formula & symmetry & system & experimental value & method & remark & cell volume per atom [Å³/atom] \\
\hline
N$_4$Sc$_3$Ta & Cmmm & - & - & r2SCAN & - & 11.0 \\
CsNa2Bi & Pmmn & at 6 GPa & - & OFR2 & - & 27.0 \\
Cd3HgS2Te2 & P3m1 & - & - & PBEsol & - & 29.3 \\
AlAs$_3$In$_2$ & P3m1 & - & - & PBEsol & - & 26.3 \\
ClCs$_2$ORb & P4/mbm & - & - & r2SCAN & - & 35.1 \\
half-Heusler AsHfRh & - & - & - & MS2 & - & 18.2 \\
PdPtSb$_2$Sr$_2$ & Pc & - & - & r2SCAN & - & 26.9 \\
Mn$_2$P$_2$Sr & Fmmm & - & - & r2SCAN & doubtful & 17.4 \\
Pd3InSnBi & R3 & - & - & r2SCAN & - & 20.7 \\
CdS$_3$TeZn$_3$ & Cm & +1.5% uniaxial strain parallel to [100] & - & revPBE0 & - & 24.0 \\
tetragonal OPd & P4$_2$/mmc & - & volume 12.23 Å³/atom (diffraction) & r2SCAN & - & 12.5 \\
Al$_6$AsP$_5$ & P3m1 & - & - & PET-OMAD-S+D3(BJ) (machine-learned potential) & - & 20.3 \\